Simulation summary

compound & symmetry & case & method & result & measured \\
\hline
CaCr2O4 & I41/amd & Pt substituting for Cr, 1 in 8 & DFT-PBEsol & length of lattice vector a 6.043 Å; unit cell dimension c 9.015 Å; mean distance between the dopant and its 6 nearest neighbours 2.316 Å; volume change per atom 1.606 % & - \\
ZrSn$_{3}$Se$_{8}$ & P-3m1, trigonal & I-on-Se substitution (next to 3 Sn), x_I = 12.5% & r²SCAN+D3(BJ) & length of lattice vector a 7.758 Å; unit cell dimension c 6.464 Å; mean distance between the dopant and its 3 nearest neighbours 3.064 Å; volume change per atom 7.089 % & - \\
PbSiAs$_{2}$ & R3m, rhombohedral & Al-on-Si substitution, -1.5% biaxial strain in the (0001) plane (indexed on the ordered cell), 1 in 7 & PBE+D3(BJ) & length of lattice vector a 3.820 Å; mean distance between the dopant and its 4 nearest neighbours 2.496 Å & - \\
wurtzite BN & - & C-on-N substitution, on 1 of 24 sublattice sites & DFT-PBEsol & length of lattice vector a 2.547 Å; unit cell dimension c 4.217 Å; mean distance between the dopant and its 4 nearest neighbours 1.577 Å; volume change per atom 0.609 % & - \\
Pb$_{2}$ZrTiO$_{6}$ & Amm2, orthorhombic & - & DFT-PBE & length of lattice vector a 4.026 Å; cell parameter along the b axis 8.027 Å; crystal density 7.513 g/cc; nearest-neighbor distance averaged over all atoms 2.039 Å; average distance between Zr and its 5 nearest neighbours 2.064 Å & - \\
rutile GeO$_{2}$ & - & Sb-on-Ge substitution, on 1 of 8 sublattice sites & DFT (r2SCAN) & length of lattice vector a 4.489 Å; unit cell dimension c 2.945 Å; mean distance between the dopant and its 6 nearest neighbours 2.015 Å; volume change per atom 5.847 % & - \\
8H-SiC & - & Al-on-Si substitution (site 1 of 4), x_Al = 12.5% & DFT-PBEsol & length of lattice vector a 3.086 Å; unit cell dimension c 20.50 Å; mean distance between the dopant and its 4 nearest neighbours 1.995 Å; volume change per atom 2.044 % & - \\
GeSi$_{2}$ & C2/c, monoclinic & - & DFT-PBE & length of lattice vector a 11.75 Å; cell parameter along the b axis 6.787 Å; unit cell dimension c 7.568 Å; crystal density 3.314 g/cc; nearest-neighbor distance averaged over all atoms 2.380 Å; interaxial angle β in the conventional cell 121.2 degrees & - \\
PtPdSi & I-4m2, tetragonal & ε$_{biaxial}$ = +3%, strain plane (001) & DFT-PBEsol & length of lattice vector a 4.125 Å; unit cell dimension c 5.500 Å & - \\
SnGeBi$_{4}$Te$_{8}$ & C2/m, monoclinic & - & rev-vdW-DF2 & length of lattice vector a 27.85 Å; cell parameter along the b axis 4.403 Å; unit cell dimension c 7.641 Å; crystal density 7.290 g/cc; nearest-neighbor distance averaged over all atoms 3.070 Å; interaxial angle β in the conventional cell 95.34 degrees & - \\
NaZnAs & P4/nmm, tetragonal & - & DFT (r2SCAN) & length of lattice vector a 4.139 Å; unit cell dimension c 7.030 Å & a = 4.176 Å \\
YCuTe$_{2}$ & P3m1, trigonal & - & DFT-PBEsol & length of lattice vector a 4.289 Å; unit cell dimension c 6.773 Å; crystal density 6.273 g/cc; nearest-neighbor distance averaged over all atoms 2.673 Å; smallest interatomic separation 2.552 Å & - \\